With HSEsol, we obtain for a (11-20)-oriented surface of LaPt2PdSi2 (P-3m1) (film 10.5 angstroms in thickness) a calculated bandgap of 0.00 eV.

With rVV10, we obtain for a sheet of MgI2 (R-3m) (1 layer) an ionization potential (IP) of 6.49 eV.

With r2SCAN, we obtain for a (110)-oriented surface of UCo (I213) (film 4.4 angstroms in thickness) (remark: doubtful) a calculated bandgap of 0.00 eV.

With r2SCAN, we obtain for Ti6Cu4In5Pb (Amm2) (remark: doubtful: the cell and its end members may not have kept one structure) a mixing energy relative to Ti3Cu2In3 and Ti3Cu2Pb3 in the P-62m structure of -5.537 meV per atom.

Calculations on RbGdSe2 (R-3m) with PBEsol yield a volume per atom of 30.2 A^3/atom. Measurements on RbGdSe2 (R-3m) find a volume of 30.84 Å³/atom (153 K, diffraction).

Calculations on a neutral vacancy on the zirconium sublattice (VZr) (site 2 of 2) in Zr2TiNb3N6 (P3m1) (supercell size: 48 atoms) with MS1 yield an electronic density of states near the Fermi level (within about 0.4 eV) of 0.352 states/eV per atom.

Calculations on Lu2ZrO5 (Cmcm) with r²SCAN+D3(BJ) yield an electron effective mass m* of 0.49 mₑ.

Calculations on MnCdAl4O8 (F-43m) with HSE06 yield a volumetric mass density of 4.694 g/cm^3, a mean distance to the closest neighbouring atom of 1.947 Å, a lattice parameter along the a axis of 8.294 Å, a mean nearest-neighbour (NN) distance of cadmium for a coordination number of 4 of 2.086 Å and a mean nearest-neighbour (NN) distance of manganese for a coordination number of 4 of 2.036 Å.

With r2SCAN, we obtain for substitutional fluorine on the oxygen site (FO) in La6Sn2NO (Fm-3m) (site fraction 1/4) (remark: doubtful) a substitution energy of 0.79 eV.

Calculations on the (100) surface of NbPd2 (I4/mmm) (10.0 Å film) with LDA yield a vacuum work function of 4.70 eV.

Calculations on the (110) surface of Y3ZnGa2 (P4/mmm) (9.9 Å film) with PBEsol yield a vacuum work function of 3.59 eV.

With HSE06, we obtain for the (110) surface of Rh3PtAl4 (P4/mmm) (4.1 Å film) a vacuum work function of 4.78 eV.

Calculations on Mg2Pd4AuBi (R-3m) with PBEsol yield a volume per atom of 16.7 A^3/atom.

With SevenNet-0 (machine-learned potential), we obtain for Sc3Hf2Ti3N8 (C2/m) a GH of 113.7 GPa, a Hill Young's modulus EH of 296.9 GPa, a frequency of the highest optical mode at Γ in the computed cell of 606.1 cm⁻¹, a mixing energy relative to Sc3Hf5N8 and Sc3Ti5N8 in the R-3m structure of -3.599 meV per atom, a Poisson's ratio (Voigt–Reuss–Hill average) of 0.306 and a polycrystalline longitudinal sound velocity of 7.545 km s⁻¹.

Calculations on a (100)-oriented surface of Rb2AgAuH6 (I4/mmm) (film 8.7 angstroms in thickness) with LDA yield an ionization potential (IP) of 4.97 eV.

Calculations on Nb2Mo3 (C2/m) with r2SCAN yield a volume per atom of 16.5 A^3/atom.